D019 Fe3Sn (P63/mmc), +1% biaxial strain in the (0001) plane, other dimensions held / GGA-PBE / magnetization M 1.76 μB/atom [experiment: unstrained Fe3Sn (P63/mmc): saturation moment per atom = 1.7 μB (single crystal, 2 K, SQUID magnetometry)]
Co3 Fe1 (P-6m2) / GGA-PBEsol / magnetization M 1.85 μB/atom
B2 Co1 Ni3 (Fmm2), (001)-plane biaxial strain: +1.5%, cell clamped out of plane / LDA / magnetization M 0.12 μB/atom
Co1 Rh1 (R-3m), external pressure of 8 GPa / PBE+rVV10L / magnetization M 1.01 μB/atom
Nb1 O4 Ti1 (I-4m2) / GGA-PBE / magnetization M 0.11 μB/atom
Al1 As1 Lu1 Mn2 (I4mm) / GGA-PBEsol / magnetization M 0.76 μB/atom
Pb2SnRuO6 (P4/mmm) / WC (remark: doubtful) / magnetization M 0.12 μB/atom
Fe1 Mn1 W2 (P4/mmm) / LAK / magnetization M 0.89 μB/atom
Co1 Cu1 (R-3m) / GGA-PBEsol / magnetization M 0.80 μB/atom
Hg1 Mn1 S1 Se1 (P3m1) / RPBE / magnetization M 1.25 μB/atom
CuRh2O4 (Fd-3m) / revPBE / magnetization M 0.00 μB/atom
CsTiBr3 (P63/mmc) / GGA-PBEsol / magnetization M 0.23 μB/atom
Ba1 Co1 Ni1 O5 Sr1 (Pmmm), external pressure of 8 GPa / PBE+U (remark: doubtful: the run may have ended in a false, metastable or unconverged electronic or spin state) / magnetization M 0.55 μB/atom
Mn1 Na1 Sb1 (P4/nmm) / GGA-PBE (remark: not the ground state) / magnetization M 1.32 μB/atom
Mn1 S3 Sb1 (R-3), biaxial ε∥ = -2.4%, (0001) plane / vdW-DF-C09 / magnetization M 0.00 μB/atom
Tl4HgVO5 (Cmcm) / r²SCAN / magnetization M 0.00 μB/atom
MnSe2 (Pa-3) / r2SCAN+rVV10 (remark: not the ground state) / magnetization M 0.99 μB/atom [experiment: MnSe2 (P-3m1): saturation moment per atom = 1.3 μB (monolayer, film, approximate, MBE-grown on GaSe-seeded GaAs)]
L10 NiMn (P4/mmm) / WC / magnetization M 2.19 μB/atom
O4 V1 W1 (P2/m) / PBEsol+U / magnetization M 0.00 μB/atom
Co1 Cs2 O6 Se2 (C2/m) / PBE+U / magnetization M 0.00 μB/atom
Mo2FeB2 (molybdenum iron boride) (P4/mbm) / SCAN / magnetization M 0.45 μB/atom
Br3 Cl3 K2 Ru1 (R3m), biaxial ε∥ = +2%, (0001) plane / GGA-PBE / magnetization M 0.22 μB/atom
VSiO4 (I41md) / r2SCAN+rVV10 / magnetization M 0.17 μB/atom
gupeiite (triiron silicide) / MS2 / magnetization M 1.00 μB/atom [experiment: saturation moment per atom = 1.15 μB (D0_3, polycrystal, 300 K, MPMS magnetometry)]
O4 Ta1 Ti1 (R-3m) / WC / magnetization M 0.16 μB/atom
CaIrO3 (calcium iridate) (Cmcm) / HSE03 (remark: doubtful) / magnetization M 0.20 μB/atom [experiment: saturation moment per atom = 0.008 μB (polycrystal, 5 K, SQUID magnetometry)]
alpha-iron, +2.4% axial strain along [001] at fixed cross-section / LDA / magnetization M 2.13 μB/atom [experiment: unstrained Fe (bcc, Im-3m): saturation moment per atom = 2.219 μB]
NiFe2 (P-3m1), on the lattice of NiAl2 / RPBE / magnetization M 2.19 μB/atom
PbSrRu2O6 (P4mm), on the lattice of PbSrSn2O6 / r²SCAN / magnetization M 0.43 μB/atom
Ca1 Co1 Ni1 P2 (I-4m2) / GGA-PBE / magnetization M 0.16 μB/atom
Mn3 O7 Pd1 (P2_1/m) / r²SCAN / magnetization M 0.86 μB/atom
PdCrO2 (R-3m), +3.6% shear strain between [0001] and [1-100] / GGA-PBE (remark: not the ground state) / magnetization M 0.72 μB/atom